First-principles data

Formula & Space group & System & expt. & Method & Remark & Result \\
\hline
IrNi$_{6}$Au & P4/mmm & - & - & r2SCAN meta-GGA & - & heat of formation 0.05 eV per atom \\
A15 V$_{3}$Ge & Pm$\bar{3}$n & -1.5% uniaxial strain parallel to [110] & - & HSE06 hybrid DFT & - & DOS near E$_{F}$ (about ±0.2 eV) 0.914 states/eV per atom \\
VNi & P4/mmm & -1% uniaxial strain parallel to [001] & - & TM & - & DOS near E$_{F}$ (about ±0.2 eV) 0.947 states/eV per atom; ⟨v$_{F}$⟩ 3.617 10⁵ m/s; E(ε) − E(0) 1.257 meV/atom; σ$_{uniaxial}$ (tensile > 0) -2.913 GPa \\
AlAgF$_{6}$ & R$\bar{3}$ & -3% axial strain along [0001] at fixed cross-section & - & DFT (PBEsol) & doubtful: the average over energy may be far from the value at the Fermi level itself, and can even change the other way & DOS near E$_{F}$ (about ±0.2 eV) 1.331 states/eV per atom \\
BaZnO$_{2}$ & P3$_{1}$21 & - & - & r2SCAN meta-GGA & - & electron band mass 0.39 m_0 \\
alpha-Si3N4 & P31c & +3.6% shear strain between [0001] and [11-20] & unstrained Si3N4 (P31c): optical gap = 5.6 eV (powder, diffuse reflectance edge) & HSE06 hybrid DFT & - & calculated energy band gap 6.08 eV \\
PbBF$_{5}$ & Pmn2$_{1}$ & - & - & rSCAN & doubtful & electron band mass 1.72 m_0 \\
MnRh2Al4 & P4/mmm & - & - & MACE-MPA-0 (machine-learned potential) & - & heat of formation -0.73 eV per atom \\
layered perovskite Sr2MoO4 & I4/mmm & - & - & PET-OMat-S (machine-learned potential) & - & atomic volume 14.9 Å³/atom \\
Cu$_{2}$Te$_{3}$ & R$\bar{3}$m & - & - & r2SCAN meta-GGA & - & DOS near E$_{F}$ (about ±0.2 eV) 0.553 states/eV per atom \\
Mg$_{2}$Hf$_{2}$SbAs & Cmcm & -1% isotropic strain within the (001) plane & - & DFT (PBEsol) & - & atomic volume 20.8 Å³/atom \\
RhGe$_{2}$ & Fm$\bar{3}$m & - & - & r2SCAN meta-GGA & - & atomic volume 17.0 Å³/atom \\
ordered Cs$_{0.2}$Na$_{0.8}$Cl & Immm & - & - & HSE06 hybrid DFT & - & calculated smallest direct gap 5.939 eV \\
Sc$_{4}$TiCd$_{5}$ & P4/mmm & +1% isotropic strain within the (110) plane & - & HSE06 hybrid DFT & - & DOS near E$_{F}$ (about ±0.2 eV) 0.538 states/eV per atom; spin polarisation near the Fermi level -5.29 %; largest on-site spin moment 1.182 Bohr magnetons \\
MnB$_{2}$ & P6/mmm & +2.4% uniaxial strain parallel to [0001] & unstrained MnB2 (P6/mmm): volume = 7.93 Å³/atom (diffraction) & DFT (PBEsol) & - & atomic volume 7.5 Å³/atom \\
CdAlF$_{5}$ & Immm & at the lattice parameters of CuAlF$_{5}$ & - & DFT (PBEsol) & - & median of the optical transition energies 15.74 eV \\
BaLaFeTaO6 & I-4 & -2.4% uniaxial strain along [100], other dimensions held & - & DFT (PBEsol) & - & calculated energy band gap 0.00 eV \\
InAl$_{2}$ & P$\bar{3}$m1 & -3% isotropic strain within the (0001) plane & - & r2SCAN meta-GGA & - & DOS near E$_{F}$ (about ±0.2 eV) 0.382 states/eV per atom; ⟨v$_{F}$⟩ 13.50 10⁵ m/s; E(ε) − E(0) 14.59 meV/atom; ⟨σ$_{∥}$⟩ (tension positive) -3.900 GPa \\
YRhP & I4$_{1}$md & - & - & DFT (PBEsol) & - & DOS near E$_{F}$ (about ±0.2 eV) 0.488 states/eV per atom \\
Sc8ZrP6 & R-3 & at 1.5 GPa & - & DFT-LDA & - & atomic volume 18.8 Å³/atom \\
Zn$_{2}$SiO$_{4}$ & I4/mmm & - & Zn2SiO4 (R-3): formation enthalpy = -1643.1 kJ/mol (298 K) & MACE-MPA-0 (machine-learned potential) & - & heat of formation -1.73 eV per atom \\
Sc$_{2}$InSe & R$\bar{3}$m & - & - & PET-OMat-S (machine-learned potential) & - & bulk elastic modulus 68 GPa \\
CF$_{2}$OS & P2$_{1}$/c & - & - & HSE06+D3 & - & a-axis lattice constant 5.809 Å; unit-cell edge length b 9.362 Å; c-axis lattice parameter 6.703 Å; density ρ 1.983 g cm⁻³; mean nearest-neighbour distance 1.381 Å; ∠(a, c) of the conventional cell 115.7 degrees \\
Gd$_{3}$RuO$_{7}$ & Cmcm & ε$_{biax}$ = -2.25% in the (010) plane, all other strains zero & - & PET-OMat-S (machine-learned potential) & - & E(ε) − E(0) 17.18 meV/atom; ⟨σ$_{∥}$⟩ (tension positive) -9.561 GPa \\